Computed values

In the lab, unstrained GaSb (zincblende, F-43m) shows a band gap of 0.81 eV (4 K). At the LDA level, zinc-blende GaSb (space group F-43m) (-1.6% biaxial strain in the (001) plane) (remark: doubtful: the gap is so narrow that the bands may be crossed or inverted) shows a calculated band gap of 0.11 eV.
According to PBEsol, Co6UGe6 (space group P6/mmm, No. 191) has a lattice constant a of 5.024 Å, a lattice constant c of 7.806 Å, a density of 9.997 g/cm³, a mean distance to the nearest neighbour of 2.444 Å, a shortest distance from Co to its first shell of neighbours of 2.424 Å and a longest distance from Co to its first shell of neighbours of 2.619 Å.
According to HSEsol, IrB (space group Cmcm, No. 63) (under biaxial strain of +1.5% in the (010) plane) has a density of states within about 0.2 eV of the Fermi level of 0.069 states/eV per atom, an energy relative to the unstrained cell of 9.553 meV/atom and a mean in-plane stress, positive in tension of 9.256 GPa.
According to vdW-DF-cx, Ga5As2Sb3 (space group R3m, No. 160) has a volume of 27.2 Å³/atom.
At the LDA level, CuMnAl4 (space group P4/mmm, No. 123) (in the unit cell of Ti4MnCu) shows a net moment of 0.25 μB/atom.
At the GAM level, In2Zn5O8 (space group I-4m2, No. 119) (remark: doubtful: it includes the strain energy of another functional's geometry) shows an energy of formation of -1.19 eV/atom.
At the MACE-MPA-0 (machine-learned potential) level, Al2ScSiNO (space group R-3m, No. 166) (remark: doubtful: it relaxed to a cell whose proportions differ from the given one's by over 8%) shows a bulk modulus of 106 GPa.
According to LDA, Sn2GeSi (space group I-42d, No. 122) has a volume of 27.4 Å³/atom.
According to r2SCAN+SOC, Ti4Nb5 (space group P-3m1) has a density of states within about 0.2 eV of the Fermi level of 1.800 states/eV per atom.
According to HSE06, MgPb4S2Se3 (space group R-3m, No. 166) has a bulk modulus of 56 GPa.
At the WC level, BiCa2SbO6 (space group R-3, No. 148) (remark: doubtful) shows a hole mass (harmonic mean over directions) of 1.745 m_e.
At the PET-OMat-S (machine-learned potential) level, Cr2TiTaN4 (space group Cm) (remark: without LO-TO splitting) shows a top optical phonon of 591 cm-1.